DFT results

TaNb3C2N2 (Cm), +2% uniaxial strain along [010], other dimensions held | LDA | electronic density of states near the Fermi level (within about 0.2 eV) 0.429 states/eV per atom | strain energy per atom 5.122 meV atom⁻¹ | uniaxial normal stress (compression negative) 6.722 GPa
RbMg₂AsSe (I4̄m2), (001) biaxial strain, ε = -1% | PBEsol | minimum optical phonon frequency ω_min at the Γ point (imaginary modes negative) 27.99 cm⁻¹
Ni₃TeO₆ (nickel orthotellurate) (R3) | SevenNet-0 (machine-learned potential) (remark: not the ground state; without LO-TO splitting) | highest-frequency Γ mode without LO–TO splitting 606 cm⁻¹; vs experiment: highest zone-centre phonon = 693 cm⁻¹ (single crystal, 4 K, polarized Raman)
VSn3S8 (P2/m), -2.4% uniaxial strain along [010], other dimensions held | PBE+D3(BJ) | nearest-neighbor distance averaged over all atoms 2.476 Å | shortest S nearest-neighbour distance 2.367 Å | longest center-to-vertex distance in the S coordination polyhedron 2.601 Å
rock-salt SrO (Fm-3m) | GW (G₀W₀@PBE) | calculated minimum direct band gap 5.034 eV; vs experiment: smallest direct gap = 5.79 eV (at X, at an unstated temperature, by optical measurements, on a single crystal)
Sc₅InN₆ (C2/m), (001) biaxial strain, ε = +0.8% | PBE | length of lattice vector a 16.81 Å | cell parameter along the b axis 3.250 Å | cell parameter along the c axis 5.556 Å | D_calc 4.920 g/cm^3 | nearest-neighbor distance averaged over all atoms 2.246 Å | shortest In nearest-neighbour distance 2.327 Å
Al3As2Sb (P3m1) | RPBE (remark: without LO-TO splitting) | highest-frequency Γ mode without LO–TO splitting 354 cm⁻¹
FeCoNi₂ (Pmm2), (001) biaxial strain, ε∥ = -3%, ε⊥ = 0 | PBEsol | total magnetic moment per atom 1.35 Bohr magnetons per atom